Simulation summary

crystal & space group & system & method & remark & result & lab value \\
\hline
TaTlBa$_2$O$_6$ & #225 & +0.8% [001] uniaxial strain & PBEsol & - & total energy per atom referenced to zero strain 0.514 meV atom⁻¹; applied uniaxial stress (σ > 0 for tension) 1.379 GPa & - \\
In$_6$Hg$_3$Hf$_2$La & #12 & - & PBEsol & - & E$_f$ -0.26 eV atom⁻¹ & - \\
MoZnN$_2$ & #194 & - & PBEsol & without LO-TO splitting & highest Γ-point phonon frequency 726 1/cm & - \\
BiCs$_2$OF$_5$ & #107 & - & evGW0@r2SCAN & - & computed electronic band gap 5.61 eV & - \\
PtS$_2$Cl$_2$ & #12 & +2.4% [010] uniaxial strain, lateral dimensions fixed & HSE06+D3 & - & computed E$_g$^dir 1.261 eV; total energy per atom referenced to zero strain 4.853 meV atom⁻¹; applied uniaxial stress (σ > 0 for tension) 3.147 GPa & - \\
ZnMg$_2$O$_3$ & #139 & -1.6% [001] uniaxial strain & AM05 & - & total energy per atom referenced to zero strain 1.791 meV atom⁻¹; applied uniaxial stress (σ > 0 for tension) -3.998 GPa & - \\
IrNiCu & P3m1 & - & r²SCAN & - & N(E) within ~0.2 eV of E$_F$ 0.808 states/eV per atom; Fermi velocity averaged over the Fermi surface 3.781 10⁵ m/s; DOS spin polarization near E$_F$ -12.00 %; max. atomic spin moment m$_s$ 0.783 μ_B & - \\
CuLiAuPSe$_4$ & #82 & +1.5% [001] uniaxial strain, lateral dimensions fixed & SCAN0 & - & computed electronic band gap 2.31 eV & - \\
NbZr$_2$Te$_2$ & #139 & - & vdW-DF2 & - & E$_f$ -0.55 eV atom⁻¹ & - \\
Pd$_2$Ta & #71 & - & PBEsol & - & electron-phonon coupling constant λ 0.414; electron mean free path at 300 K 8.361 nm & - \\
PtSnZrS$_6$ & #156 & +1.5% [11$\bar{2}$0]/[1$\bar{1}$00] shear strain & DD-RSH-CAM & - & computed E$_g$^dir 2.044 eV & - \\
NbCaSbO$_6$ & #8 & - & r2SCAN+D3(BJ)-ATM & doubtful & hole conductivity effective mass (directional harmonic mean) 3.319 m0 & - \\
Ti$_2$Nb$_2$CN$_3$ & #10 & using the Nb$_2$Mo$_2$CN$_3$ cell parameters & HSE06 & - & computed electronic band gap 0.00 eV & - \\
RuWV$_4$ & #65 & -3% equibiaxial strain in (001) & PBEsol & - & V/N 12.9 Å³ per atom & - \\
ordered TaW$_{0.5}$Mo$_{0.5}$ & #225 & - & optB86b-vdW & - & N(E) within ~0.2 eV of E$_F$ 0.694 states/eV per atom; Fermi velocity averaged over the Fermi surface 6.987 10⁵ m/s & - \\
Sr$_2$SH$_2$ & #139 & - & PET-MAD-S 1.6+D3(BJ) (machine-learned potential) & - & softest optical mode frequency at q = 0 (negative if unstable) 103.8 1/cm & - \\
NaInTe2 & P-3m1 & - & PET-OMat-S (machine-learned potential) & - & V/N 31.2 Å³ per atom & NaInTe2 (I4/mcm): volume = 31.53 Å³/atom (diffraction) \\
SnZn$_3$Mg$_3$O$_8$ & #12 & using the Mg$_3$Zn$_3$GeO$_8$ cell parameters & r²SCAN & - & ε(0) 11.9 & - \\
tetrataenite (FeNi) & - & - & r²SCAN & doubtful & Fermi velocity averaged over the Fermi surface 4.902 10⁵ m/s & - \\
CdHgBeTe$_3$ & #44 & - & r²SCAN & - & cell parameter a 4.368 Å; length of lattice vector b 4.384 Å; c-axis length 19.26 Å; density 6.347 g/cm3; mean NN distance 2.669 Å & - \\
Ti2Sn & P63/mmc & - & WC & - & E$_f$ -0.39 eV atom⁻¹ & - \\
CuHg2InTe4 & Cm & +3.6% biaxial strain in the (010) plane & r²SCAN & - & cell parameter a 17.42 Å; length of lattice vector b 4.389 Å; c-axis length 8.092 Å; density 6.608 g/cm3; mean NN distance 2.750 Å; minimum first-shell distance around Hg 2.815 Å & - \\
MgBa$_2$Se$_2$I$_2$ & #139 & - & r²SCAN & without LO-TO splitting & highest Γ-point phonon frequency 282 1/cm & - \\
ZnNb & #123 & - & PBEsol & - & softest optical mode frequency at q = 0 (negative if unstable) 179.7 1/cm; phonon contribution to the basal-plane electrical resistivity at 300 K 8.633 μΩ·cm; phonon resistivity ρ$_{ph}$ parallel to c at T = 300 K 37.90 μΩ·cm; electron-phonon coupling constant λ 0.415; electron mean free path at 300 K 8.888 nm & - \\